Calculated properties

With LDA, we obtain for 1T-TiSe2 (at 4 GPa) a density of electronic states g(E) within roughly 0.2 eV on either side of the Fermi level of 0.329 states/eV per atom and an avg. Fermi velocity vF of 4.869 10⁵ m/s.
Calculations on Al1 As4 B1 Ga2 (P3m1) (-4.5% uniaxial strain along [1-100]) with PET-OMAD-S (machine-learned potential) yield an E(ε) − E(0) of 14.09 meV per atom and a uniaxial stress σ (positive in tension) of -4.885 GPa.
Calculations on Fe1 Ni1 Pt1 Re1 (Pmmm) with rSCAN (remark: not the ground state) yield a net spin moment of 0.83 Bohr magnetons per atom.
With RPBE, we obtain for AlB2-type ZrB2 a computed band gap of 0.00 eV.
Calculations on Co3 Ga1 Nb2 (P63/mmc) with WC yield a computed band gap of 0.00 eV.
With PBE+D2, we obtain for ordered Sc0.5Al0.5N (P4/mmm) an atomic volume of 10.1 Å^3/atom.
With LDA, we obtain for Ge2N2O (Imm2) an enthalpy of formation of -0.77 eV/atom.
With PBE, we obtain for Al1 Ga5 N6 (Cm) (-3.6% uniaxial strain along [010]) a hole effective mass (harmonic mean over directions) of 0.472 m_e, an E(ε) − E(0) of 14.27 meV per atom and a uniaxial stress σ (positive in tension) of -11.00 GPa.
Calculations on ordered Ta0.5Nb0.5C (P-6m2) with PET-OMAD-S (machine-learned potential) yield a lowest zone-center optical phonon frequency (negative if imaginary) of 173.5 1/cm.
Measurements on La (Fm-3m) find a volume of 37.30 Å³/atom (diffraction). Calculations on hexagonal close-packed La with PET-OMat-S (machine-learned potential) yield an atomic volume of 37.6 Å^3/atom.
With LDA, we obtain for Ba2 Bi1 P1 Sr1 (P4/mmm) an atomic volume of 36.4 Å^3/atom.
Calculations on Ge2 Sb2 Te5 (Cm) (+3.6% biaxial strain in the (100) plane) with PBEsol (remark: doubtful) yield an E(ε) − E(0) of 20.74 meV per atom.